First-principles data

HSE06 run on CuFe3O6 [R3] finished: calculated smallest valence-to-conduction band separation at the same k-point = 1.91 eV
PBEsol+DMFT at 600 K run on magnesium manganese vanadium selenide MgMnVSe₃ [P3m1], double counting: following, kelvin: 600 finished: share of the density of states projected onto magnetic ions at the poorer edge of that gap = 53 %
r²SCAN run on KFe₃O₆·2H₂O [P1] finished: largest local moment = 3.82 Bohr magnetons, magnetisation μ0M = 0.22 T, ferromagnetic stabilization energy relative to the lowest competing magnetic order = -119 meV per magnetic atom
PBE run on lithium tantalum sulfide Li₃TaS₄ [P4̄3m] finished: cell volume per atom = 28.4 A^3/atom
r²SCAN run on Ni₄Mn₄As₃P [P4̄3m] finished: cell volume per atom = 14.4 A^3/atom
HSE06 run on brannerite-type V₂ZnO₆ [C2/m] finished: calculated smallest valence-to-conduction band separation at the same k-point = 3.85 eV; vs observed: smallest direct gap 2.6 eV (powder, diffuse reflectance)
r²SCAN run on intermetallic Hf₂OsIr₅ [I4/mmm] finished: cell volume per atom = 15.3 A^3/atom
r2SCAN+rVV10 run on BiHgO2I [Cmcm] finished: net spin moment = 0.00 μB/atom
r²SCAN run on TcO(SO4) [C2/c] finished: net spin moment = 0.00 μB/atom
PBEsol+U+V run on lanthanum cobalt oxide LaCoO₃ [P1̄], element: Co finished: average linear-response Hubbard U = 7.67 eV, mean extended Hubbard parameter V for metal–ligand pairs (linear response) = 1.02 eV, d-orbital contribution to the valence band maximum from PBEsol+U+V = 7 %
r2SCANh run on scandium aluminum oxide Sc₃AlO₆ [R3̄] finished: ΔEf = -3.76 eV/atom
PBE run on Na3NiH5 [P4/nmm] finished: ρ = 2.16 g/cc, energy above the convex hull of competing phases = 11 meV per atom, cohesive energy = 2.31 eV/atom